Calculated properties

At the SevenNet-0+D3(BJ) (machine-learned potential) level, ScGaAlInO6 [R3] (+1.5% uniaxial strain along [0001]) shows a V/N of 10.8 A^3/atom.
According to PET-OMAD-S (machine-learned potential), MoTa₅N₆ [Pmm2, #25] has a V/N of 10.5 A^3/atom.
At the r2SCAN level, ilmenite-type zinc metagermanate [R-3, #148] shows a V/N of 9.9 A^3/atom.
According to PBE, SnH [P4₂/mmc, #131] has a V/N of 17.2 A^3/atom.
According to MACE-MPA-0 (machine-learned potential), Rh₂Sb [Fm-3m, #225] has a V/N of 18.2 A^3/atom. Experimentally, Rh2Sb (Pnma) has a volume of 15.89 Å³/atom (diffraction).
At the LDA level, Cr₄CN₃ [Cmmm, #65] shows a V/N of 8.1 A^3/atom.
At the SevenNet-l3i5 (machine-learned potential) level, Sn₇Si₉ [R3m, #160] ((0001)-plane biaxial strain: -3%) shows a V/N of 25.8 A^3/atom.
According to PET-OMat-S (machine-learned potential), NiPt₂Fe [P4/mmm, #123] has a V/N of 13.7 A^3/atom.